Q: What does PBEsol give for Na2Cu2ZrSe4 (C2/m) (in the unit cell of Na2Cu2ZrS4)?
A: The density of states within about 0.2 eV of the Fermi level is 0.099 states/eV per atom.

Q: What does rVV10 give for bcc sulfur hexafluoride (pressure: 8 GPa)?
A: The volume is 11.1 Å³ per atom.
When SF6 (C2/m) at ambient pressure is measured, the volume is 12.64 Å³/atom (diffraction).

Task: estimate the HSE03 result for BaZnGeSi2 (I-4m2).
Answer: calculated band gap 0.00 eV

Task: estimate the CHGNet 0.3.0 (machine-learned potential) result for δ′-NbN (P63/mmc) (-0.75% uniaxial strain along [1-100]) (remark: without LO-TO splitting).
Answer: top optical phonon 380 cm⁻¹

Task: estimate the WC result for Sc2InAlN4 (P2/m) (remark: doubtful).
Answer: hole mass (harmonic mean over directions) 0.463 m_e

Q: What does r2SCAN give for Sr2RhZn (R3m)?
A: The density of states within about 0.2 eV of the Fermi level is 0.702 states/eV per atom, the Drude plasma energy (mean over directions) is 4.085 eV, the Drude plasma energy (in the basal plane) is 4.239 eV, the Drude plasma energy (along c) is 3.759 eV, the resistivity times mean free path, ρλ (mean over directions) is 16.25 10⁻¹⁶ Ω m² and the resistivity times mean free path, ρλ (in the basal plane) is 14.92 10⁻¹⁶ Ω m².

Q: What does PET-OMat-S+D3(BJ) (machine-learned potential) give for BFCl2 (Cmcm) (at 6 GPa)?
A: The volume is 16.3 Å³ per atom.

Task: estimate the SCAN+rVV10 result for TiCu2Pt2 (I4/mmm).
Answer: volume 13.8 Å³ per atom

Task: estimate the LDA result for InHBr (Immm).
Answer: mean electronic relative permittivity 5.519 and long-wavelength refractive index (mean over directions) 2.349

Q: What does SCAN give for Re3S4SeTe (Cm) (remark: doubtful: it includes the strain energy of another functional's geometry)?
A: The energy of formation is -0.23 eV per atom.

Task: estimate the rVV10 result for In2TeS4 (C2/m) ((001)-plane biaxial strain: -1.5%).
Answer: energy relative to the unstrained cell 1.785 meV/atom and mean in-plane stress, positive in tension -0.724 GPa

Task: estimate the r2SCAN+D3(BJ) result for KLiPdCl6 (P312) ((11-20)-plane biaxial strain: -2.4%).
Answer: static permittivity 5.7